{"formula": "AgAuC4Cs2", "sg": "I4/mmm", "xc": "HSE06", "E_f [eV per atom]": 0.27}
{"formula": "Au3Ho", "sg": "P63/mmc", "xc": "PBE", "E_f [eV per atom]": -0.69}
{"formula": "CsF6MoZn", "sg": "Imma", "xc": "r2SCAN+U", "E_f [eV per atom]": -2.84}
{"formula": "Ca3GeZn5", "sg": "C2/m", "xc": "r2SCAN", "E_f [eV per atom]": -0.39}
{"formula": "BrCl2PbTl", "sg": "Cmcm", "xc": "r2SCAN+rVV10", "E_f [eV per atom]": -1.23}
{"formula": "O3TaTl", "sg": "R3m", "xc": "r2SCAN+rVV10", "E_f [eV per atom]": -2.51}
{"formula": "Cl2Cr", "sg": "P21/m", "observed": "Cl2Cr (orthorhombic, Pnnm): formation enthalpy -395 kJ/mol", "xc": "r2SCAN+U+rVV10", "E_f [eV per atom]": -1.29}
{"formula": "CrNaSe2", "sg": "R-3m", "xc": "r2SCAN", "E_f [eV per atom]": -1.10}
{"formula": "CsK2CuO2", "sg": "P42/m", "xc": "r2SCAN", "E_f [eV per atom]": -1.15}
{"formula": "MgSiAs2", "sg": "Pna21", "xc": "r2SCAN", "E_f [eV per atom]": -0.42}
{"formula": "O4PaY", "sg": "I41/amd", "xc": "r2SCAN", "E_f [eV per atom]": -4.02}
{"formula": "Rb2UTcO6", "sg": "Fm-3m", "xc": "r2SCAN+U", "E_f [eV per atom]": -2.46}
{"formula": "MoN4SiSr", "sg": "I-4", "xc": "PBE", "E_f [eV per atom]": -0.80}
{"formula": "Fe3CoAs2", "sg": "P-4m2", "xc": "r2SCAN", "E_f [eV per atom]": -0.05}
{"formula": "KCdCl3", "sg": "Pnma", "observed": "formation enthalpy -844.7 kJ/mol (298 K, quoted from Glushko's handbook)", "xc": "r2SCAN+rVV10", "E_f [eV per atom]": -1.82}
{"formula": "Cs2Se4Si", "sg": "C2/m", "xc": "r2SCAN+rVV10", "E_f [eV per atom]": -1.05}